Simulation summary

## Co, film with its surfaces parallel to the (111) planes, ~8 Å thick, outermost Co replaced by Ni
GGA-PBE results
density of electronic states g(E) within roughly 0.2 eV on either side of the Fermi level: 1.385 states/eV per atom
near-EF spin polarization: -76.36 %
largest atomic spin magnetic moment: 1.726 μB

## cuprite Cu₂O, (111)-oriented surface, 7.5 Å thick layer
HSE03 results
EA: 4.05 eV
experiment: Cu2O (Pn-3m): electron affinity 3.1 eV (approximate value)

## NbWCN [Cm], (010)-oriented surface, 8.7 Å thick layer
LDA results
density of electronic states g(E) within roughly 0.2 eV on either side of the Fermi level: 0.525 states/eV per atom

## Cd₁₂S₉TeSe₂ [P31m]
GGA-PBEsol results
hole effective mass mh* harmonically averaged over directions: 0.254 m_e
mixing energy relative to Cd₄S₃Se and Cd₄S₃Te in the P3m1 structure: -0.492 meV atom⁻¹

## NbMoSe4 [Cm], sheet, 2 layers
vdW-DF-cx results
density of electronic states g(E) within roughly 0.2 eV on either side of the Fermi level: 0.649 states/eV per atom

## C₃Si [R3m]
GGA-PBE results
average volume per atom: 8.2 Å3/atom

## Si5GeP6, sheet
HSE06@PBE results
remark: doubtful: the result may have an error that comes from the set-up or the analysis
EA: 3.67 eV

## HfMoN2O2 [C2/m], (001) surface, 13.0 Å film
WC results
EA: 5.81 eV

## CdIn2Se4 [P-42m], Ga substituting for Cd, 1 in 4
PW91 results
remark: doubtful: it includes the strain energy of another functional's geometry
ΔE_sub: 0.58 eV

## LaCuOSe [P4/nmm], (100) surface, 6.1 Å film
GGA-PBE results
EA: 2.31 eV

## K2NiF4-type Ba₂ZrO₄, neutral vacant Zr site, 35-atom host supercell, chemical potentials taken from the elemental phases
GGA-PBE results
formation energy E_f: 15.28 eV

## ordered Si₀.₅Sn₀.₅ [Cm], Ge incorporated on the Si sublattice (site 5 of 5), site fraction 1/15
r²SCAN results
cell parameter a: 7.381 angstrom
cell parameter along the b axis: 4.263 angstrom
c: 17.53 angstrom
⟨dNN⟩ (dopant site, 4-fold coordination): 2.642 angstrom
change in average atomic volume: 0.356 %

## Ag [Fm3̄m], (111)-oriented surface, 4.7 Å thick layer
GGA-PBE results
remark: doubtful
density of electronic states g(E) within roughly 0.2 eV on either side of the Fermi level: 0.299 states/eV per atom

## BaB₂S₄ [Cc], neutral B self-interstitial, supercell size: 28 atoms
GGA-PBE results
total magnetic moment per cell: 1 μB
largest atomic spin magnetic moment: 0.108 μB

## willemite-II Si₃N₄ [I4̄3d], C incorporated on the N sublattice, site fraction 1/16
LDA results
remark: doubtful
total magnetic moment per cell: 1 μB

## ordered Hf₀.₅Zr₀.₅ [P6̄m2], (112̄0)-oriented surface, 8.0 Å thick layer
GGA-PBEsol results
remark: doubtful: it includes the strain energy of another functional's geometry
surface energy γ: 1.93 J m-2

## ScGe₂SbSe₅ [P3m1], two-dimensional crystal, layer number N = 1
LDA results
remark: doubtful
ionization energy: 6.40 eV

## diamond cubic Si, substitutional As, site fraction 1/32
GFN1-xTB (tight binding) results
computed max. energy gap near EF: 0.475 eV
computed electronic gap between occupied and empty levels: 0.000 eV
experiment: undoped Si (diamond cubic, Fd-3m): band gap 1.12 eV (300 K, absorptance spectroscopy with Tauc analysis)

## Mg₂ZnO₃ [P2/m]
r²SCAN+rVV10 results
computed max. energy gap near EF: 3.343 eV
computed electronic gap between occupied and empty levels: 3.343 eV

## LiLaIn6 [P4/mmm], neutral La-on-Li antisite, 32-atom cell
r²SCAN results
density of electronic states g(E) within roughly 0.4 eV on either side of the Fermi level: 0.459 states/eV per atom

## B1 ZnO, (001)-oriented surface, 19.2 Å thick layer
PW91 results
EA: 4.26 eV
experiment: ZnO (P63mc): electron affinity 4.3 eV (n-type)

## Ti₂InC MAX phase, Cd incorporated on the In sublattice, site fraction 1/8
GGA-PBEsol results
density of electronic states g(E) within roughly 0.4 eV on either side of the Fermi level: 0.403 states/eV per atom

## MgSiN₂ [R3m], C incorporated on the N sublattice (4-fold site), x_C = 7.14%
GGA-PBEsol results
total magnetic moment per cell: 0.999 μB
largest atomic spin magnetic moment: 0.312 μB

## RbAgHfTe₃ [P2₁/m]
PET-OMat-S (machine-learned potential) results
average volume per atom: 33.6 Å3/atom
experiment: volume 31.51 Å³/atom (diffraction)

## ordered W₀.₅Mo₀.₅N [Pnnm], (100)-oriented surface, 4.9 Å thick layer
GGA-PBE results
work function: 4.60 eV

## PbTl₂GeTe₂ [R3m]
PBE+D3(BJ) results
average volume per atom: 35.5 Å3/atom

## ordered Mg₀.₅Zn₀.₅Se [P3m1], neutral vacant Mg site, 36-atom host supercell, chemical potentials taken from the elemental phases
GGA-PBEsol results
formation energy E_f: 4.77 eV

## ScInGa₂O₆ [R3], neutral Sc self-interstitial, 40-atom host supercell, chemical potentials taken from the elemental phases
GGA-PBEsol results
formation energy E_f: 1.58 eV

## Sc3CuAu2Si3 [Amm2]
GGA-PBEsol results
density: 7.670 g/cc
average distance from each atom to its closest neighbor: 2.550 angstrom
cell parameter a: 3.943 angstrom
cell parameter along the b axis: 11.46 angstrom
c: 6.485 angstrom
average distance from Cu to its 12 nearest neighbors: 2.815 angstrom

## Hf₂SnGeO₈ [Immm]
GGA-PBE results
average volume per atom: 12.0 Å3/atom

## O3-NaRhO₂
SevenNet-0+D3(BJ) (machine-learned potential) results
average volume per atom: 11.0 Å3/atom
experiment: volume 10.75 Å³/atom (diffraction)

## cubic BN
PBE0@PBE results
computed band gap Eg: 6.51 eV
experiment: band gap 6.4 eV (zincblende, 300 K, indirect)